* lanthanum oxysulphate (C2/c, no. 15): LDA calculated band gap 4.7 eV [measured: band gap 5.3 eV (monoclinic)]
* thorium oxide telluride (P4/nmm, no. 129), at the r²SCAN equilibrium geometry: DD-r2SCANH with spin-orbit coupling (remark: it relaxed far from the starting structure) calculated band gap 1.4 eV [measured: optical gap 1.45 eV (at an unstated temperature, by optical absorption, on a single crystal)]
* bismuth tellurium chloride (P63mc, no. 186), geometry optimized at the r²SCAN+rVV10 level: DD-RSH-CAM with spin-orbit coupling calculated band gap 1.0 eV [measured: band gap 0.77 eV (an absorption edge that doping may raise slightly, at 5 K, by infrared transmission, on thin flakes)]
* monoclinic NiP2 (C2/c): r2SCAN+D4 calculated band gap 0.5 eV [measured: band gap 0.5 eV (monoclinic, polycrystal, thermal gap, extrapolated to 0 K, resistivity versus temperature)]